| crystal | space group | measured | theory | volume [A^3/atom] |
|---|---|---|---|---|
| Cu2MgSiSe3S | Pmn21 | - | r²SCAN+rVV10 | 21 |
| Pd4SiSb | Pnma | - | DFT (r2SCAN) | 16 |
| HfPdCu | P4/nmm | - | DFT (r2SCAN) | 16 |
| YPtIn5 | P4/mmm | - | DFT (r2SCAN) | 23 |
| InSiSe3 | P-31m | - | DFT (r2SCAN) | 26 |
| RbMo3Te3 | P63/m | - | r²SCAN+rVV10 | 28 |
| Be8Al8VSi7N24 | P1 | - | DFT (r2SCAN) | 9 |
| Ba2NiIr | Amm2 | - | DFT (LDA) | 27 |
| B1 InN | - | InN (P63mc): volume = 15.39 Å³/atom (diffraction) | hybrid DFT (HSE06) | 12 |
| CsAg2AuTe2 | C2/m | - | r²SCAN+rVV10 | 30 |
| CaMg28Cd2ZnO32 | I4/mmm | - | r²SCANh | 10 |
| Cd8Zn3IrTe12 | P1 | - | r²SCAN+rVV10 | 32 |
| Li2MnZr6Cl15 | I4/mmm | - | r²SCAN+rVV10 | 23 |
| cubic perovskite BaNbO3 | Pm-3m | volume = 13.18 Å³/atom (diffraction) | hybrid DFT (HSE06) | 14 |
| Bi2WO6 | Aea2 | Bi2WO6 (Pca21): volume = 13.55 Å³/atom (diffraction) | hybrid DFT (HSE06) | 14 |
| Ca3Pd2P3 | Cmcm | - | DFT (r2SCAN) | 20 |
| BiGaO3 | Pcca | - | hybrid DFT (HSE06) | 14 |
| PrPd2Si2 | I4/mmm | - | DFT (r2SCAN) | 18 |
| SmGaTe2 | R-3m | - | r²SCAN+rVV10 | 32 |
| Sb5Se5S2 | P1 | - | DFT (r2SCAN) | 31 |
| Ir2Al3 | Immm | - | DFT (r2SCAN) | 14 |
| Sc6RuBi2 | P-62m | - | r²SCAN+rVV10 | 23 |
| Pm2InTe | Cmcm | - | r²SCAN+rVV10 | 30 |
| HfMo | Pm-3m | - | r²SCAN+rVV10 | 18 |
| WAs2Te2O10 | C2/c | - | r²SCAN+rVV10 | 13 |
| Y4C7 | P21/c | - | DFT (r2SCAN) | 14 |
| PbSb2O6-type CaSb2O6 | P-31m | volume = 13.27 Å³/atom (294 K, diffraction) | DFT (r2SCAN) | 13 |
| La11YIn20O48 | F222 | - | hybrid DFT (HSE06) | 15 |
| TiVI6 | P-31m | - | DFT (r2SCAN) | 39 |
| PbHg15Cd16O32 | C2/m | - | r²SCANh | 15 |
| PdRh2Nb4Te12 | C2/m | - | r²SCAN+rVV10 | 27 |
| ThGe | Pnma | ThGe (Fm-3m): volume = 27.63 Å³/atom (diffraction) | DFT (r2SCAN) | 26 |